Calculated properties

With r2SCAN+rVV10, we obtain for BCaCl5 (Cm) a crystal density of 1.74 g/cc and a cohesive energy (E_coh) of 3.85 eV atom⁻¹.
With PBEsol, we obtain for Au3Cs (R-3m) a formation energy of -0.19 eV atom⁻¹.
Calculations on La3TiSb5 (P63/mcm) with PBEsol, Reuss's bound at 300 K yield a Reuss-averaged bulk modulus at 300 K (PBEsol) of 64.5 GPa.
With r2SCAN, we obtain for TcY3 (Pnma) a magnetic moment per atom of 0.00 μ_B/atom.
With r2SCAN, of the electrons alone, at long wavelengths, we obtain for WO3 (tungstic oxide) (R3) a n of 2.100 and a birefringence Δn of 0.005. Experimentally, WO3 (P21/c) has a refractive index of 2.5 (single crystal, 298 K, mean of principal indices, modified Chaulnes method) and a size of the birefringence of 0.42 (single crystal, 298 K, maximum birefringence, modified Chaulnes method).
Calculations on beta-disodium disulfide with r2SCAN yield a magnetic moment per atom of 0.00 μ_B/atom.
With r2SCAN, we obtain for ScTaS4 (P2/m) a formation energy of -1.53 eV atom⁻¹.
Calculations on PtTl (P63/mmc) with r2SCAN yield a formation energy of -0.19 eV atom⁻¹.
Calculations on Ti2MoB2 (P4/mbm) with PBEsol with the coupling to phonons yield a Sommerfeld coefficient of 7.93 mJ/(mol K²).
With r2SCANh, we obtain for KSeO2F (potassium fluoroselenite) (Pc) a magnetic moment per atom of 0.00 μ_B/atom.
With r2SCAN+D4, we obtain for Ge3I2Sb2Te5 (P-3m1) a V/N of 31.8 Å³/atom.
Calculations on Sr2TiSnO6 (P21/c) with r2SCAN yield a V/N of 12.6 Å³/atom.
With r2SCAN, we obtain for BeCuLiSe2 (P-4m2) a V/N of 16.5 Å³/atom.
Calculations on NaAlMo2O8 (sodium aluminum molybdate) (P-3m1) with r2SCAN yield a formation energy of -2.40 eV atom⁻¹.
With r2SCAN, for the best-conducting or the mean polarisation, we obtain for BaCaNi4P4 (P4/mmm) (remark: above a zero of ε1 at 1.78 eV that is too damped to count) an Epl of the lowest plasmon mode (best-conducting or average polarization) of 13.37 eV.
Calculations on ilmenite-type lithium metaarsenate with r2SCAN yield a computed smallest direct gap of 4.81 eV.
With r2SCAN+D4, we obtain for Si2SeCl2 (Cmcm) a crystal density of 2.49 g/cc and a decomposition energy (negative if stable) of 81 meV per atom.
Calculations on beta-mercury(II) iodate with HSE06+D3 yield a formation energy of -0.24 eV atom⁻¹.
Calculations on gamma2′-AuCd with r2SCAN+rVV10 yield a V/N of 18.4 Å³/atom. In experiments on it, the volume is 18.27 Å³/atom (diffraction).
With r2SCAN, we obtain for CaHgO2 (R-3m) a crystal density of 6.55 g/cc and a decomposition energy (negative if stable) of -106 meV per atom.
Calculations on AuBe (P213) with r2SCAN yield a formation energy of -0.13 eV atom⁻¹.
Calculations on HfKLiTe3 (Cmcm) with r2SCAN, harmonic yield a r2SCAN-calculated lowest optical vibrational frequency at Γ (minus sign for imaginary modes) of 29 cm^-1, a highest optical phonon frequency at the Gamma point calculated with r2SCAN without LO/TO splitting of 388 cm^-1, a minimum r2SCAN phonon frequency at cell-doubling zone-boundary points (negative if imaginary) of 16 cm^-1, a wavenumber of the largest imaginary mode at the r²SCAN level (written as negative, 0 if absent) of 0 cm^-1, a highest phonon frequency calculated with r2SCAN of 390 cm^-1 and an average phonon frequency (r2SCAN) of 138 cm^-1.
Calculations on Ra2PdZrO6 (Fm-3m) with PBEsol, harmonic yield a lowest Γ-point optical phonon frequency (PBEsol, negative if imaginary) of 100 cm^-1, a PBEsol maximum zone-center phonon frequency without the nonanalytic term of 705 cm^-1, a lowest cell-doubling zone-boundary phonon frequency from PBEsol (imaginary frequencies given as negative) of 76 cm^-1, a GGA-PBEsol frequency of the leading phonon instability (negative, 0 if absent) of 0 cm^-1, a maximum phonon frequency (PBEsol) of 711 cm^-1 and a PBEsol mean phonon frequency ⟨ω⟩ of 296 cm^-1.
With PBEsol, we obtain for Pd2Si2Sr (P4/nmm) a V/N of 18.1 Å³/atom.